Simulation summary

| formula | symmetry | case | functional | remark | directionally averaged hole effective mass (harmonic mean) [mₑ] | experiment |
|---|---|---|---|---|---|---|
| 2H-zinc monosulfide | - | -1% strain applied along the [0001] axis | DFT-r2SCAN | - | 0.448 | unstrained ZnS (P63mc): hole mass = 1.4 m_e (along c, top) |
| B2PSb | R3m | +3% strain applied along the [0001] axis | PBE+D3(BJ) | doubtful: the gap is so narrow that the bands may be inverted | 0.267 | - |
| rock-salt potassium iodide | - | - | PBE+D3(BJ) | - | 1.014 | - |
| KS3Br | R3m | - | DFT-PBEsol | doubtful | 3.355 | - |
| hexagonal trisodium antimonide | - | +2% (0001) biaxial strain | PBE+D3(BJ) | - | 0.182 | - |
| germanium disulphide-II | - | - | DFT-PBEsol | - | 0.566 | - |
| K2Te (dipotassium telluride) | Fm-3m | - | DFT-PBE | doubtful | 9.226 | - |
| InAlSb2 | P-4m2 | - | vdW-DF-cx | - | 0.074 | - |
| SiC (carborundum) | P3m1 | - | mBJ | - | 0.572 | SiC (phase not stated): hole mass = 1 m_e (mean value) |
| PbNb2O6 | P-31m | - | DFT-r2SCAN | - | 0.670 | - |
| zinc-blende aluminum monophosphide | - | at p = 8 GPa | WC | - | 0.362 | - |
| YGaN2 | P-4m2 | +1.5% (110) biaxial strain | DFT-PBE | - | 1.409 | - |